Sn3GeTe4 (P2/c) was studied in DFT-r2SCAN, where its volume equals 31.3 Å³/atom.

C10H6As4O4 (Fmmm) (-2.4% biaxial strain in the (001) plane) was studied in HSE06+D3(BJ), where its volume equals 13.9 Å³/atom.

Ru2MoTi3 (P4/mmm) was studied in GAM, where its volume equals 15.0 Å³/atom.

ordered HfSe1.25S0.75 (Pm) (ordering with Pm symmetry, 50% of pairs unlike) was studied in HSE06+D3, where its volume equals 24.9 Å³/atom.

In2Sr2O2S3 (C2/m) was studied in MACE-MPA-0 (machine-learned potential), where its volume equals 21.6 Å³/atom.

Bi3SbS2Te4 (R3m) was studied in r2SCAN+D3(BJ), where its volume equals 31.1 Å³/atom.

PtAl3 (P63/mmc) was studied in rSCAN, where its volume equals 15.7 Å³/atom.

Measurements on unstrained CsH (Fm-3m) find a volume of 32.40 Å³/atom (diffraction). Within DFT-r2SCAN, CsH (Pm-3m) (biaxially strained by +3% in the (111) plane) is found to have a volume of 28.8 Å³/atom.

In experiments on CO2 (Pa-3), the volume is 14.82 Å³/atom (150 K, diffraction). Within r2SCAN+D3(BJ)-ATM, CO2 phase III is found to have a volume of 14.0 Å³/atom.

Within OFR2, Zn7Ta (Fm-3m) (ε_[111] = +1.5%, uniaxial) is found to have a volume of 14.7 Å³/atom.

As measured, unstrained Bi2Te3 (R-3m) has a volume of 33.95 Å³/atom (diffraction). Bi2Te3 (P-3m1) (biaxially strained by +1% in the (0001) plane) was studied in PET-OMAD-S+D3(BJ) (machine-learned potential), where its volume equals 32.4 Å³/atom.

Within DFT-r2SCAN, TaWIr6 (P-6m2) (-2% biaxial strain in the (0001) plane) is found to have a volume of 14.3 Å³/atom.

Ag3RhLi4 (R-3m) was studied in mBEEF, where its volume equals 14.0 Å³/atom.

When PuCs2O2Cl4 (C2/m) is measured, the volume is 28.58 Å³/atom (100 K, diffraction). Within SevenNet-0 (machine-learned potential), PuCs2O2Cl4 (C2/m) is found to have a volume of 32.0 Å³/atom.

Mg2Ni2Si3 (C2/m) (-2% uniaxial strain along [100]) was studied in DFT-PBEsol, where its volume equals 13.7 Å³/atom.

Within PET-OMAD-S (machine-learned potential), Cd4SSe2Te (Amm2) (at 4 GPa) is found to have a volume of 26.8 Å³/atom.

Within DFT-PBEsol, HfAgBaNaS4 (P-421m) is found to have a volume of 24.9 Å³/atom.

V6CrGe (Pm-3) was studied in DFT-r2SCAN, where its volume equals 13.0 Å³/atom.

Measurements on VF3 (R-3c) find a volume of 12.95 Å³/atom (diffraction). VF3 (C2/m) was studied in r2SCAN+D3(BJ), where its volume equals 13.1 Å³/atom.

Bi2NiRuTi2 (I-42d) (biaxially strained by +1.6% in the (001) plane) was studied in DFT-HSE06, where its volume equals 19.4 Å³/atom.

In the lab, C10H6N2O4 (P-1) at ambient pressure shows a volume of 10.78 Å³/atom (diffraction). C10H6N2O4 (P-1) (at 3 GPa) was studied in HSE06+D3(BJ), where its volume equals 8.7 Å³/atom.

FeAgP (P4/nmm) (at a pressure of 1.5 GPa) was studied in DFT-HSE06, where its volume equals 13.5 Å³/atom.

Within DFT-r2SCAN, Mo2GaC (C2/m) is found to have a volume of 13.3 Å³/atom.

Experiment gives KO2Cl (Cmcm) a volume of 18.07 Å³/atom (293 K, diffraction). KO2Cl (Cmcm) was studied in vdW-DF2, where its volume equals 18.7 Å³/atom.

Sn2CdPb2S5 (R-3m) was studied in DFT-r2SCAN, where its volume equals 24.5 Å³/atom.

In the lab, unstrained Na2NiO2 (Cmc21) shows a volume of 11.84 Å³/atom (diffraction). Within MACE-MPA-0 (machine-learned potential), Na2NiO2 (Immm) (-1% biaxial strain in the (100) plane) is found to have a volume of 13.2 Å³/atom.

IrCo3Ni4Ge4 (P3m1) was studied in DFT-r2SCAN, where its volume equals 12.1 Å³/atom.

Pd4Au (I4/mmm) was studied in DFT-r2SCAN, where its volume equals 15.4 Å³/atom.

Measurements on unstrained SnO2 (P42/mnm) find a volume of 11.91 Å³/atom (diffraction). Within DFT-r2SCAN, tetragonal rutile SnO2 (biaxially strained by +3% in the (100) plane) is found to have a volume of 12.3 Å³/atom.

HgZn2N6F6 (C2/m) was studied in rVV10, where its volume equals 15.0 Å³/atom.

Within DFT-PBEsol, OsBa2P2 (I4/mmm) (at a pressure of 2 GPa) is found to have a volume of 27.8 Å³/atom.

Within MS1, PdZr2Si2 (Immm) (ε_[010] = +1%, uniaxial) is found to have a volume of 17.0 Å³/atom.